Calculated properties

Compound	Symmetry	System	measured	Method	Remark	Result
orthorhombic MgMnTe2	Pmn2_1	-	-	PET-OMat-S+D3(BJ) (machine-learned potential)	not the ground state	volume 31.8 Å³/atom
NbSnS4	P-6m2	-	-	LDA	-	average DOS within approximately ±0.2 eV of the Fermi level 0.588 states/eV per atom; GH 17.81 GPa; Young's modulus (Voigt–Reuss–Hill average) 48.58 GPa; stiffness matrix element C11 166.7 GPa; stiffness matrix element C12 52.34 GPa; stiffness matrix element C13 23.49 GPa
spinel CdGa2O4	Fd-3m	+1% uniaxial strain along [110]	-	GFN1-xTB (tight binding)	-	E_strain 0.291 meV per atom; uniaxial normal stress (compression negative) 0.741 GPa
Zn3S2Te	I-4m2	-3% biaxial strain in the (001) plane	-	PBE	-	a-axis lattice constant 3.916 Å; lattice parameter c 17.54 Å; calculated density 4.789 g/cm3; average distance from each atom to its closest neighbor 2.409 Å; shortest bond length from Zn to its first coordination sphere 2.371 Å; first-shell Zn bond distance (max.) 2.599 Å
NbSiP	P4/nmm	on the lattice of NbSiAs	-	PET-OMat-S (machine-learned potential)	-	bulk modulus B0 126 GPa
rhombohedral O8SiSn2W	R3m	-	-	PBEsol	-	hole effective mass (harmonic mean over directions) 3.193 mₑ
orthorhombic FeHO2	Cmcm	input structure in space group C2/m	formation enthalpy -549.6 kJ/mol, or -1.424 eV/atom (powder, 298.15 K, acid-solution calorimetry)	PBEsol	-	ΔEf -1.14 eV atom⁻¹
Y3BiO4Se2	Amm2	+1% biaxial strain in the (010) plane	-	LDA	doubtful: the k-points may have missed a band edge, or a crossing of bands	hole effective mass (harmonic mean over directions) 0.671 mₑ
hexagonal ordered NiSe0.5S0.5	P-6m2	-	-	r2SCAN	-	lowest zone-center optical phonon frequency (negative if imaginary) 97.32 1/cm
PtS4Sn	-	sheet	-	HSE06@PBE	-	calculated energy band gap 2.09 eV
zincblende AlP	F-43m	-	electronic permittivity 7.5 (sphalerite, derived from refractive index measurements), refractive index 2.85 (at 630 nm)	r2SCAN+D3(BJ)-ATM	-	average electronic part of the relative permittivity 7.316; orientationally averaged refractive index in the long-wavelength limit 2.705; birefringence Δn (ne − no) 0.000
WNbCSi	R3m	-	-	PBEsol	-	average DOS within approximately ±0.2 eV of the Fermi level 0.766 states/eV per atom; average electron speed at the Fermi level 4.072 10⁵ m/s
4H-CGe	P6_3mc	-	-	PET-OMAD-S (machine-learned potential)	-	volume 11.9 Å³/atom
TaSSe	R3m	-	-	PBE+D3(BJ)	-	average DOS within approximately ±0.4 eV of the Fermi level 0.464 states/eV per atom
tetragonal Al5CuMoW	P4/mmm	(001)-plane biaxial strain: -0.8%	-	revTPSS	doubtful	average DOS within approximately ±0.2 eV of the Fermi level 0.122 states/eV per atom
rhombohedral KLiNb2O6	R32	at 12 GPa	-	PBEsol	-	a-axis lattice constant 5.319 Å; lattice parameter c 13.50 Å; calculated density 4.938 g/cm3; average distance from each atom to its closest neighbor 2.012 Å; shortest bond length from K to its first coordination sphere 2.453 Å; first-shell K bond distance (max.) 2.866 Å
monoclinic Ca2HfO6Ru	C2/m	-	-	MACE-MPA-0 (machine-learned potential)	-	lowest zone-center optical phonon frequency (negative if imaginary) 98.54 1/cm
tetragonal Cr2CuS4Sc	P4/mmm	-	-	PBE	-	a-axis lattice constant 4.448 Å; lattice parameter c 6.711 Å; calculated density 4.262 g/cm3; average distance from each atom to its closest neighbor 2.340 Å
cubic GeTe	Fm-3m	-	a = 6.01 Å (β, rock-salt, high-temperature phase, stable above 630-700 K), density 5.97 g/cm³ (NaCl type, solid at the melting point)	PBE	-	a-axis lattice constant 6.013 Å; calculated density 6.116 g/cm3; average distance from each atom to its closest neighbor 3.007 Å; shortest interatomic distance involving Ge 3.007 Å
cubic BaNbO6PbZr	F-43m	-	-	PBE	-	calculated energy band gap 0.00 eV
trigonal LaO3Sc	P3m1	using the LaLuO3 cell parameters	unstrained LaO3Sc (Pnma): static permittivity 30 (298 K)	PBEsol	-	εs 26.7
trigonal O8ScTl3V2	P-3m1	-	-	PBE+U	-	volume 16.3 Å³/atom
LiFePO4	I-4	-	-	r2SCAN	doubtful: it includes the strain energy of another functional's geometry	total-energy difference E − E_Pnma 71.16 meV per atom
orthorhombic HfMoS4	Cmmm	-	-	r2SCAN	-	calculated density 5.399 g/cm3; average distance from each atom to its closest neighbor 2.429 Å; a-axis lattice constant 8.423 Å; b lattice parameter 8.491 Å; lattice parameter c 3.463 Å; average Hf-site bond length (6 nearest neighbors) 2.505 Å
zincblende SeZn	-	-	formation enthalpy -170 kJ/mol (give or take 0.022, at room temperature, by oxide-melt solution calorimetry)	LDA	-	ΔEf -0.67 eV atom⁻¹
orthorhombic CoPtSi2	Pmc2_1	-1.2% uniaxial deformation along [100]	-	PBEsol	-	average DOS within approximately ±0.2 eV of the Fermi level 0.261 states/eV per atom
CoNiO4	-	sheet	-	PW91	-	average DOS within approximately ±0.2 eV of the Fermi level 0.412 states/eV per atom; spin polarisation in the vicinity of the Fermi level -94.71 %; largest atomic spin magnetic moment 0.748 Bohr magnetons
monoclinic La2NbO8Ta	P2	using the Lu2TaNbO8 cell parameters	-	PBEsol	-	hole effective mass (harmonic mean over directions) 1.152 mₑ
monoclinic Ge2N4Si	Cc	-4.5% (010) biaxial strain, out-of-plane dimension fixed	-	PBEsol	doubtful	E_strain 77.46 meV per atom
hexagonal ordered Mo0.5W0.5S2	P-6m2	-	-	GFN1-xTB (tight binding)	doubtful: it relaxed to a cell whose proportions differ from the given one's by over 8%	volume 17.3 Å³/atom
hexagonal AgCoRu2	P6/mmm	-	-	PBEsol	-	magnetic moment 1.10 μB/atom
rhombohedral HfO6SrTi2	R32	-	-	PBE	-	average DOS within approximately ±0.2 eV of the Fermi level 0.391 states/eV per atom; spin polarisation in the vicinity of the Fermi level 53.42 %; largest atomic spin magnetic moment 0.488 Bohr magnetons